Computed values

Formula; Space group; System; Method; Remark; Result; expt.
BeZn3S4; P-43m; -; LDA; -; bulk modulus 90 GPa; -
intermetallic RuRhPt₂; P4/mmm; -; r2SCAN; -; bulk modulus 292 GPa; -
intermetallic AgCu; Amm2; -; HSE06; -; density of states within about 0.2 eV of the Fermi level 0.259 states/eV per atom; -
C₂SSiV₄; P-6m2; -; PET-OMat-S (machine-learned potential); -; "elastic constant C44 148.3 GPa; Poisson's ratio (Hill average) 0.239; longitudinal speed of sound in a polycrystal 8.067 km/s; transverse speed of sound in a polycrystal 4.723 km/s; elastic Debye temperature 694.0 K"; -
tantalum phosphide TaP; I4₁md; +1.6% isotropic strain within the (001) plane; vdW-DF2; without LO-TO splitting; highest zone-center phonon frequency 377 cm-1; unstrained TaP (I41md): highest zone-centre phonon 411 cm⁻¹ (single crystal, Raman at room temperature)
intermetallic Sc₂Y; P6/mmm; -; PBEsol; -; "density 3.825 g/cm³; mean distance to the nearest neighbour 3.105 Å; lattice constant a 5.243 Å; lattice constant c 3.261 Å; mean distance from the Sc site to its 11 nearest neighbours 3.294 Å"; -
dysprosium scandium indium oxide Dy₂ScInO; P4/mmm; -; PBEsol; -; net magnetic moment 1.79 μB/atom; -
cesium potassium sulfide Cs₃KS₂; P-4m2; -; r2SCAN-L; -; hole mass (harmonic mean over directions) 2.344 m_e; -
Co3NiTe8; R-3; -; PBEsol; -; bulk modulus 103 GPa; -
strontium yttrium oxide SrY₂O₄; Cmcm; -; PBEsol; -; "shear modulus (Hill average) 61.41 GPa; Young's modulus (Hill average) 158.7 GPa; Poisson's ratio (Hill average) 0.292; longitudinal speed of sound in a polycrystal 6.245 km/s; transverse speed of sound in a polycrystal 3.384 km/s"; SrY2O4 (Pnma): shear modulus 64 GPa (polycrystal, 99% dense, ultrasonic pulse-echo), Young's modulus 162 GPa (polycrystal, 298 K, 98.8% dense, ultrasonic pulse-echo), longitudinal speed of sound 6.175 km/s (polycrystal, 99% dense, ultrasonic pulse-echo), transverse speed of sound 3.479 km/s (polycrystal, 99% dense, ultrasonic pulse-echo)
Ga₂GeRb₂Si; P-6m2; +1% isotropic strain within the (0001) plane; LDA; -; lowest optical phonon at the zone centre (negative if imaginary) 44.23 cm⁻¹; -
ScBr3; Pm-3m; -; PET-MAD-S 1.6 (machine-learned potential); -; volume 37.0 Å³/atom; -
Ge₂PbSi₅; P3m1; -; MS1; -; computed band gap 0.00 eV; -
Cs2P2SO5; Imm2; -1% biaxial strain in the (001) plane; LDA; -; "energy relative to the unstrained cell 0.579 meV/atom; mean in-plane stress, positive in tension -0.439 GPa"; -
intermetallic Sc₂ZnGa; Fm-3m; -; PBEsol; -; phonon-limited resistivity at 300 K 24.6 μΩ cm; -
barium bismuth zirconium oxide BaBi₂ZrO₆; R-3; at 4.5 GPa; HSE06; -; computed band gap 3.68 eV; -
F₂IK; P6₃/mmc; -1.5% isotropic strain within the (10-10) plane; WC; -; volume 25.3 Å³/atom; -
intermetallic ZrAgAl; I4mm; -; r2SCAN+D3(BJ)-ATM; -; "resistivity times mean free path, ρλ (in the basal plane) 14.54 10⁻¹⁶ Ω m²; resistivity times mean free path, ρλ (along c) 19.96 10⁻¹⁶ Ω m²"; -
tetragonal BaO₂; -; -; r2SCAN; doubtful: two programs disagree under PBEsol; "lattice constant c 6.858 Å; mean distance to the nearest neighbour 1.883 Å"; a = 3.811, c = 6.822 Å (diffraction)
Ti2Ta2N3; I4/mmm; -; PBEsol; -; formation energy -1.47 eV/atom; -
GeSiSn; P3m1; -; revTPSS; -; density of states within about 0.2 eV of the Fermi level 0.035 states/eV per atom; -
CuAl2Se3I; Cm; at 2 GPa; r2SCAN+D3(BJ); -; "mean electronic relative permittivity 5.918; long-wavelength refractive index (mean over directions) 2.433"; -
lanthanum manganese ruthenium phosphide LaMnRuP₂; I-4m2; -; LDA; -; volume 15.9 Å³/atom; -
ZrGa2Si; P4/mmm; on the lattice of ZrGa2Al; MS-B86bl; -; density of states within about 0.2 eV of the Fermi level 0.486 states/eV per atom; -